Computed values

SevenNet-l3i5 (machine-learned potential) predicts that KNaCo4Se4 in C2/m, No. 12 ((001) in-plane biaxial strain of +0.75%) has an atomic volume of 19 A^3/atom.

r2SCAN meta-GGA gives Pb3F5I in Cmc2_1, No. 36 an atomic volume of 20 A^3/atom.

GGA-PBE gives chalcopyrite AgAlSe2 (at 3 GPa) an atomic volume of 24 A^3/atom. Experiment gives AgAlSe2 (I-42d) at ambient pressure a volume of 23.83 Å³/atom (diffraction).

PET-OMat-S (machine-learned potential) predicts that Pt2NiCd in C2/m, No. 12 has an atomic volume of 15 A^3/atom.

DFT-LDA predicts that Sb2Se2Te in R-3m, No. 166 ((0001) in-plane biaxial strain of +1%) has an atomic volume of 28 A^3/atom. In experiments on unstrained Sb2Se2Te (R3m), the volume is 28.79 Å³/atom (diffraction).

GGA-PBEsol gives ScRuP in P-62m, No. 189 an atomic volume of 15 A^3/atom.

GGA-PBEsol gives Y3ScIn4B4N12 in P3m1, No. 156 an atomic volume of 12 A^3/atom.

DFT-LDA predicts that MnFePtNi in Pmmm, No. 47 ((001) in-plane biaxial strain of -2.4%) has an atomic volume of 11 A^3/atom.